Task: estimate the r²SCAN+U result for Mn4Fe3Nb3O20 (space group Cmmm).
Answer: cell volume per atom 10.4 Å^3/atom

Task: estimate the r2SCAN meta-GGA result for the (11-20) surface of Cu2Al3 (space group P-3m1).
Answer: specific surface energy 1.08 J/m2

Q: What does r²SCAN+rVV10 give for Pb2AuCs3Ge2 (space group #59)?
A: The ρ is 5.97 g/cm³ and the E_coh per atom is 2.88 eV per atom.

Task: estimate the r²SCAN+rVV10 result for CsLaI3 (space group P63/mmc).
Answer: net magnetization 0.00 μB/atom

Task: estimate the r2SCAN meta-GGA result for AlCa2SbO6 (space group #14).
Answer: shear modulus μ 106 GPa and E 267 GPa

Q: What does r²SCAN+rVV10 give for BiPdLa (space group #194)?
A: The incompressibility is 80 GPa.

Q: What does r²SCAN+U give for FeNa2O4 (space group #63)?
A: The mass of O2 liberated in step 1 per unit mass of starting material is 9.6 %.

Q: What does r2SCAN meta-GGA give for TiCoB (space group P-62m)?
A: The lowest Γ-point optical vibrational wavenumber is 213 cm⁻¹ and the highest Γ-point phonon frequency without LO–TO splitting is 569 cm⁻¹.

Task: estimate the HSE06 hybrid DFT result for MoWY2N6 (space group #7).
Answer: theoretical band gap Eg 2.15 eV

Task: estimate the r2SCAN meta-GGA result for RbMnO4 (space group Pnma).
Answer: theoretical direct band gap 2.33 eV

Q: What does DFT (PBE) give for Mn3B4 (space group #71)?
A: The net magnetization is 0.30 μB/atom.

Task: estimate the r2SCAN meta-GGA result for YMnIn (space group Pnma).
Answer: ρ 6.09 g/cm³, signed distance to the hull of all other phases (positive above) 19 meV/atom, E_coh per atom 3.64 eV per atom and density of states at the Fermi level 0.27 per eV per atom

Q: What does an optimally tuned hybrid (PBE-based) give for elpasolite ScNaCs2F6 (space group #225)?
A: The tuned short-range exact-exchange admixture is 42.6 % and the second central moment of the Wannier function used in the tuning procedure is 1.14 Å².

When CrLaSb3 (Pbcm) is measured, the saturation moment per atom is 0.324 μB (single crystal, SQUID magnetization).
Q: What does r²SCAN+rVV10 give for CrLaSb3 (space group #57)?
A: The net magnetization is 0.00 μB/atom.

As measured, FeMnO3 (bixbyite, Ia-3) has a density of 5.032 g/cm³ (X-ray).
Q: What does PBE+U give for FeMnO3 (space group #5)?
A: The ρ is 4.98 g/cm³.

Task: estimate the DFT (PBE) result for In3ScY2 (space group #164).
Answer: cell volume per atom 25.4 Å^3/atom

Q: What does r2SCAN meta-GGA give for Be4CuTi (space group #65)?
A: The ρ is 4.06 g/cm³, the signed distance to the hull of all other phases (positive above) is 51 meV/atom, the E_coh per atom is 4.15 eV per atom and the density of states at the Fermi level is 0.37 per eV per atom.

Q: What does r²SCAN+rVV10 give for NaGeBr3 (space group #9)?
A: The shear modulus μ is 6 GPa and the E is 15 GPa.

Q: What does DFT (PBE) give for IrRuYB2 (space group #22)?
A: The ρ is 9.21 g/cm³, the signed distance to the hull of all other phases (positive above) is -34 meV/atom, the E_coh per atom is 6.83 eV per atom and the density of states at the Fermi level is 0.25 per eV per atom.

Q: What does r2SCAN meta-GGA give for Ba2H5P3O10 (space group #1)?
A: The ρ is 3.21 g/cm³, the signed distance to the hull of all other phases (positive above) is 29 meV/atom and the E_coh per atom is 4.84 eV per atom.

Task: estimate the r2SCAN meta-GGA result for ThCo2RaO6 (space group #123) (NM calculation).
Answer: ρ 9.68 g/cm³, E_coh per atom 5.75 eV per atom and density of states at the Fermi level 0.055 per eV per atom

Task: estimate the r2SCAN meta-GGA result for Pb2CrOsO6 (space group Fm-3m).
Answer: formation enthalpy -1.49 eV per atom

Q: What does r²SCAN, on the structure from HSE06, of the electrons alone, at long wavelengths give for TiZnN2 (space group #156)?
A: The r2SCAN refractive index is 3.258 and the birefringence Δn (r2SCAN) is 0.473.

Q: What does r²SCAN+U give for Fe2TlO5 (space group #2) (remark: the magnetic order is undecided)?
A: The site magnetic moment (max.) is 3.91 μB, the saturation magnetization is 0.51 T and the energy of the lowest non-ferromagnetic order relative to the ferromagnetic state is -87 meV per magnetic atom.

Task: estimate the r2SCAN meta-GGA result for Co4V5Ge4 (space group #121).
Answer: theoretical band gap Eg 0.00 eV

Task: estimate the r²SCAN+rVV10 result for K6Po2Te (space group #139) (NM calculation).
Answer: ρ 3.09 g/cm³ and E_coh per atom 2.55 eV per atom

Task: estimate the r2SCAN meta-GGA result for Be4BO8P (space group #82).
Answer: cell volume per atom 7.5 Å^3/atom

Task: estimate the r2SCAN meta-GGA result for MgEu2Si2 (space group #127).
Answer: ρ 5.23 g/cm³, signed distance to the hull of all other phases (positive above) 52 meV/atom, E_coh per atom 3.61 eV per atom and density of states at the Fermi level 0.81 per eV per atom

Q: What does PBE+U give for MnAc2PoO6 (space group #225)?
A: The formation enthalpy is -2.40 eV per atom.

Q: What does r²SCAN+rVV10 give for FeMnSe2 (space group #33)?
A: The ρ is 4.78 g/cm³, the signed distance to the hull of all other phases (positive above) is 84 meV/atom and the E_coh per atom is 4.02 eV per atom.

Q: What does HSE06 hybrid DFT give for Ga3Fe2S7 (space group #1)?
A: The theoretical direct band gap is 2.09 eV.

Task: estimate the r2SCAN meta-GGA result for SnNbTi (space group #194).
Answer: shear modulus μ 37.5 GPa and E 103 GPa